DFT results

[PBE+D3(BJ)] ordered Cd0.5Mg0.5Cl2, 2D form, in-plane strain: +3.2%, biaxial: ionization energy = 8.01 eV
[PET-MAD-S 1.6 (machine-learned potential)] NbSi2CGe2 (space group P3m1): elastic constant C11 = 106.4 GPa, elastic constant C12 = 108.7 GPa, elastic constant C13 = 124.1 GPa, elastic constant C33 = 243.9 GPa, elastic constant C44 = -93.96 GPa
[DFT (PBE)] lithium manganese cobalt oxide (Li4MnCo3O8) (space group R-3m), ε_biax = -3% in the (0001) plane (remark: doubtful: the average over energy may be far from the value at the Fermi level itself, and can even change the other way): spin polarisation near the Fermi level = -74.34 %
[DFT (PBE)] indium gallium oxide (InGaO3) (space group R3c): volume = 11.6 Å³/atom; vs experiment: InGaO3 (P63/mmc): volume 11.42 Å³/atom (diffraction)